Crystal & Space group & Case & Method & Remark & Result & measured \\
\hline
cubic GeOSe & P2$_1$3 & - & SevenNet-l3i5 (machine-learned potential) & without LO-TO splitting & highest zone-center phonon frequency 307 cm-1 & - \\
ZnTe & P6422 & - & Stillinger-Weber (force field) & doubtful: it relaxed to a cell whose proportions differ from the given one's by over 8%; without LO-TO splitting & highest zone-center phonon frequency 237 cm-1 & ZnTe (zinc blende, F-43m): highest zone-centre phonon 177 cm⁻¹ (single crystal, 300 K, off-resonance Raman) \\
orthorhombic Ta$_3$TiC$_4$ & Cmmm & - & LAK & - & formation energy -0.79 eV/atom & - \\
Cr$_2$F$_3$Cl$_3$ & - & freestanding sheet, uniaxial strain ε$_{yy}$ = +2.4%, y in-plane and ⊥ shortest lattice vector & DFT-PBEsol & - & mean distance to the nearest neighbour 2.090 Å; height between the outermost atoms 2.338 Å; shortest distance from Cr to its first shell of neighbours 1.961 Å; longest distance from Cr to its first shell of neighbours 1.970 Å; transverse strain in the plane -0.812 % & - \\
trigonal GeSi$_2$C$_2$Sn & P3m1 & ε$_{biax}$ = +2.4% in the (0001) plane & DFT-PBEsol & - & strain normal to the (0001) plane -0.923 % & - \\
BiTaSe4 & Cmmm & - & DFT (LDA) & doubtful: it includes the strain energy of another functional's geometry & formation energy -0.29 eV/atom & - \\
tetragonal SrZnPF & P4/nmm & - & DFT-PBEsol & - & formation energy -1.93 eV/atom & - \\
orthorhombic NbTiSi$_4$ & F222 & - & DFT-PBE & - & volume 14.5 Å³/atom & - \\
cubic ZrCo$_2$Sn & Fm$\bar{3}$m & cell parameters taken from TiCo$_2$Sn & DFT (LDA) & - & theoretical band gap 0.00 eV & - \\
tetragonal Sr$_2$WO$_4$ & I4/mmm & - & PET-OMat-S (machine-learned potential) & - & bulk modulus 117 GPa & - \\
WMoS3Se & P3m1 & +2.4% biaxial strain in the (0001) plane & GFN1-xTB (tight binding) & doubtful: it relaxed to a cell whose proportions differ from the given one's by over 8% & hole mass (harmonic mean over directions) 0.587 m_e; energy relative to the unstrained cell 12.43 meV/atom; mean in-plane stress, positive in tension 4.510 GPa & - \\
orthorhombic ScTaAl$_2$As$_2$ & F222 & - & PET-OMAD-S (machine-learned potential) & without LO-TO splitting & highest zone-center phonon frequency 391 cm-1 & - \\
SnCdSe$_2$ & - & freestanding sheet, cell parameters taken from SnHgSe$_2$ & SCAN & - & hole mass (harmonic mean over directions) 0.638 m_e & - \\
trigonal TlVCSn & P3m1 & - & revPBE & doubtful: it includes the strain energy of another functional's geometry & formation energy 0.99 eV/atom & - \\
cubic RuFe & Pm$\bar{3}$m & - & DFT (LDA) & - & theoretical band gap 0.00 eV & - \\
CuCrHfSe4 & P2/m & -1% uniaxial strain along [001] & hybrid DFT (HSE06) & - & net magnetic moment 0.43 μB/atom & - \\
cubic dimercury oxide (Hg$_2$O) & Pn$\bar{3}$m & - & DFT (r2SCAN) & - & density 9.871 g/cm³; mean distance to the nearest neighbour 2.250 Å; lattice constant a 5.197 Å; mean distance from the Hg site to its 2 nearest neighbours 2.250 Å & - \\
trigonal GaBP$_2$ & P3m1 & ε$_{biax}$ = +1% in the (0001) plane & DFT (LDA) & without LO-TO splitting & highest zone-center phonon frequency 718 cm-1 & - \\
GeSb$_2$SeTe$_3$ & - & freestanding sheet, under an in-plane biaxial strain of -1.2% & DFT-PBEsol & doubtful & ionization energy 4.86 eV & - \\
MnCoPtNi9 & P4mm & - & DFT-PBE & doubtful: it includes the strain energy of another functional's geometry & formation energy -0.04 eV/atom & - \\
NiO & P42/mmc & - & DFT-PBEsol & without LO-TO splitting & highest zone-center phonon frequency 671 cm-1 & NiO (R-3m): highest zone-centre phonon 398.6 cm⁻¹ (295 K, infrared reflectivity) \\
MnCoPtNi & Pmmm & - & DFT-PBE & doubtful & density of states at the Fermi level 1.264 states/eV per atom & - \\
vacancy-ordered double perovskite cesium titanium(IV) chloride & - & - & DFT-PBEsol & - & volume 29.1 Å³/atom & volume 29.64 Å³/atom (diffraction) \\
monoclinic Nb$_3$AsP$_2$ & Cm & Cm site ordering, fraction of unlike pairs = 25% & LAK & - & density of states within about 0.4 eV of the Fermi level 0.214 states/eV per atom & - \\
monoclinic YSc$_2$N$_3$ & C2/m & ε_[010] = +1.5%, uniaxial & DFT-PBE & - & theoretical band gap 0.00 eV & - \\
orthorhombic dicesium trisulfide (Cs$_2$S$_3$) & Cmc2$_1$ & cell parameters taken from Cs$_2$Se$_3$ & DFT (LDA) & - & hole mass (harmonic mean over directions) 4.680 m_e & - \\
tetragonal CdSnO$_2$ & P4mm & - & HSE06@PBE & - & theoretical smallest direct gap 1.508 eV & - \\
Mg4SSeTe2 & #160 & - & PET-OMAD-S (machine-learned potential) & - & elastic constant C44 11.19 GPa; Poisson's ratio (Hill average) 0.354; longitudinal speed of sound in a polycrystal 4.182 km/s; transverse speed of sound in a polycrystal 1.990 km/s; elastic Debye temperature 218.0 K & - \\
Hf4AlN3 & P63/mmc & - & DFT (LDA) & - & formation energy -1.94 eV/atom & - \\
orthorhombic Ta$_3$SbO$_{10}$ & Amm2 & - & DFT-PBE & - & density 5.568 g/cm³; mean distance to the nearest neighbour 1.890 Å; lattice constant a 7.160 Å; lattice constant b 7.191 Å; lattice constant c 9.552 Å; mean distance from the Sb site to its 5 nearest neighbours 1.947 Å & - \\
2H-tungsten(IV) selenide & P6$_3$/mmc & ε_[1$\bar{1}$00] = -1.6%, uniaxial & GFN1-xTB (tight binding) & - & energy relative to the unstrained cell 2.782 meV/atom; uniaxial stress, positive in tension -3.011 GPa & - \\
orthorhombic W$_4$Ag & Fmmm & ε$_{biax}$ = +2.4% in the (001) plane & DFT-PBE & - & lattice constant a 3.256 Å; lattice constant b 4.581 Å; lattice constant c 22.66 Å; density 16.57 g/cm³; mean distance to the nearest neighbour 2.735 Å; shortest distance from Ag to its first shell of neighbours 2.810 Å & - \\